Calculated properties

When LaInS3 (orthorhombic, Pbam) is measured, the density is 4.65 g/cm³ (directly measured density). We ran DFT-PBE on LaInS$_3$ [P3m1] and found that its mass density is 4.155 g/cc, its average nearest-neighbor distance is 2.726 Å, its lattice parameter a is 4.108 Å, its cell parameter along the c axis is 9.568 Å and its mean In-site bond distance (CN = 4) is 2.693 Å. When TiMoCo4 [F-43m] is calculated with DFT-PBEsol, the mass density is 8.970 g/cc, the average nearest-neighbor distance is 2.444 Å, the lattice parameter a is 6.550 Å and the mean Ti-site bond distance (CN = 16) is 2.745 Å. Experiment gives Si (Cmcm) a density of 2.163 g/cm³ (Si24) and a = 3.815, b = 10.684, c = 12.628 Å (single crystal, 100 K, single-crystal X-ray diffraction, on the paper's own axes). We ran DFT-PBEsol on open-framework elemental silicon (Si24) and found that its mass density is 2.162 g/cc, its average nearest-neighbor distance is 2.339 Å, its lattice parameter a is 3.825 Å, its lattice parameter b is 10.69 Å, its cell parameter along the c axis is 12.65 Å and its shortest interatomic distance involving Si is 2.335 Å. When MgPb$_2$Hg$_3$S$_6$ [P4/mmm] is calculated with DFT-PBE, the mass density is 7.379 g/cc, the average nearest-neighbor distance is 2.711 Å, the lattice parameter a is 4.053 Å, the cell parameter along the c axis is 16.89 Å and the mean Hg-site bond distance (CN = 6) is 2.850 Å. When MgZnIn$_4$O$_8$ [F-43m] is calculated with DFT-PBE, the mass density is 6.060 g/cc, the average nearest-neighbor distance is 2.097 Å, the lattice parameter a is 9.053 Å and the mean In-site bond distance (CN = 6) is 2.211 Å. We ran PBE+D3(BJ) on WReS$_2$Se$_2$ [P3m1] and found that its mass density is 8.954 g/cc, its average nearest-neighbor distance is 2.441 Å, its lattice parameter a is 3.184 Å, its cell parameter along the c axis is 12.51 Å and its mean W-site bond distance (CN = 6) is 2.467 Å. When CdGeH3F3 [Pmmm] is calculated with DFT-PBEsol, the mass density is 3.526 g/cc, the average nearest-neighbor distance is 1.819 Å, the lattice parameter a is 3.519 Å, the lattice parameter b is 3.831 Å, the cell parameter along the c axis is 8.561 Å and the mean Ge-site bond distance (CN = 6) is 1.839 Å. We ran DFT-PBE on Ta$_7$W [Im-3m] (biaxially strained by +1.5% in the (001) plane) and found that its mass density is 16.61 g/cc, its average nearest-neighbor distance is 2.867 Å, its minimum first-shell coordination distance d$_{min}$ of Ta is 2.867 Å, its longest Ta–X distance (X = first-shell neighbor) is 2.867 Å and its strain along the (001) plane normal is -1.742 %. When BaWP$_2$O$_8$ [C2/m] is calculated with DFT-PBEsol, the mass density is 4.941 g/cc, the average nearest-neighbor distance is 1.681 Å, the lattice parameter a is 8.402 Å, the lattice parameter b is 5.304 Å, the cell parameter along the c axis is 7.727 Å and the lattice angle β of the conventional cell is 93.88 degrees. Experiment gives RbAgO (I4/mmm) a = 10.025, c = 5.67 Å. When RbAgO [I4/mmm] is calculated with DFT (r2SCAN), the mass density is 4.748 g/cc, the average nearest-neighbor distance is 2.310 Å, the lattice parameter a is 10.05 Å, the cell parameter along the c axis is 5.801 Å and the mean Rb-site bond distance (CN = 4) is 2.869 Å. We ran rev-vdW-DF2 on PtMoSe$_2$Te$_2$ [P-6m2] and found that its mass density is 8.499 g/cc, its average nearest-neighbor distance is 2.652 Å, its lattice parameter a is 3.442 Å and its mean Pt-site bond distance (CN = 6) is 2.732 Å. When InGa$_4$N$_2$Sb$_3$ [R3m] is calculated with DFT-PBEsol, the mass density is 5.921 g/cc, the average nearest-neighbor distance is 2.256 Å, the lattice parameter a is 3.923 Å, the cell parameter along the c axis is 49.69 Å and the mean N-site bond distance (CN = 4) is 2.217 Å.